PET-OMat-S (machine-learned potential) predicts that Sn₂YMg (I4/mmm) has a cell volume per atom of 24.8 Å³/atom.

DFT (PBEsol) gives zinc-blende CdTe a cell volume per atom of 34.2 Å³/atom. As measured, it has a volume of 34.01 Å³/atom (diffraction).

PET-MAD-S 1.6 (machine-learned potential) predicts that MoB₃ (R-3m) has a cell volume per atom of 9.1 Å³/atom.

MACE-MPA-0 (machine-learned potential) gives Sn5ZnS3Se3 (R3) a cell volume per atom of 31.2 Å³/atom.

PET-OMat-S (machine-learned potential) predicts that Ru₂MoTi (Cmcm) has a cell volume per atom of 14.8 Å³/atom.

DFT (PBEsol) gives CdZnHgSe₃ (Cc) (+2% uniaxial strain along [010]) a cell volume per atom of 26.4 Å³/atom.

PET-OMat-S (machine-learned potential) predicts that ordered GeS₀.₂₅Se₀.₅Te₀.₂₅ (P4/mmm) has a cell volume per atom of 23.3 Å³/atom.

PET-OMAD-S (machine-learned potential) predicts that Ga₂Ag₂GeO₆ (C2/m) (at 6 GPa) has a cell volume per atom of 11.9 Å³/atom.